Calculated properties

Q: What does r²SCAN give for cubic Sr3MgHfSi3O12 [Ia-3, #206]?
A: The volume per atom is 12.3 Å3/atom.

Q: What does r²SCAN give for Ni2Si [Pnma]?
A: The mass density is 7.56 g/cm3, the energy above the lowest-energy combination of other phases is -44 meV atom⁻¹, the cohesive energy is 5.19 eV per atom and the electronic DOS g(EF) is 0.47 per eV per atom.
Measurements on it find a density of 7.2 g/cm³ (290 K).

Q: What does an estimate of Ce³⁺'s light (PBEsol ΔSCF and a learned potential's force constants, scaled to measurement) give for triclinic LaYB2O6 [P-1, #2] (site: Y)?
A: The estimated Eem (Ce³⁺, 5d→4f) is 3.30 eV.

Task: estimate the vdW-DF-cx result for CsAlSi3P4 [P21/m].
Answer: mass density 2.66 g/cm3 and energy above the lowest-energy combination of other phases 31 meV atom⁻¹

Q: What does r2SCAN+rVV10 give for the (100) surface of Cs2MgTe2 [P42/mcm]?
A: The semi-local DFT ionization potential (IP) is 3.61 eV and the semi-local DFT electron affinity (EA) is 0.96 eV.

Task: estimate the r2SCAN+rVV10 result for trigonal NaAlSnP2 [P3m1, #156].
Answer: volume per atom 23.7 Å3/atom

Q: What does revTPSS give for monoclinic LaAl3SiC4 [C2/m, #12]?
A: The mass density is 4.42 g/cm3.

Q: What does HSE06 give for monoclinic PtBr2F2 [C2/c, #15]?
A: The calculated VBM–CBM gap is 2.74 eV.